Computed values

In2CaP2 [P63/mmc, no. 194] by SevenNet-0+D3(BJ) (machine-learned potential) → volume 24 A^3/atom; vs lab value: volume 24.39 Å³/atom (90 K, diffraction)
sodium triselenide (Na2Se3) [Cmc21, no. 36] by PET-OMat-S+D3(BJ) (machine-learned potential) → volume 23 A^3/atom
Mo2Ti [Fmmm, no. 69] by PET-OMat-S (machine-learned potential) → volume 16 A^3/atom
AgIn [P-6m2] by PET-MAD-S 1.6 (machine-learned potential) → volume 21 A^3/atom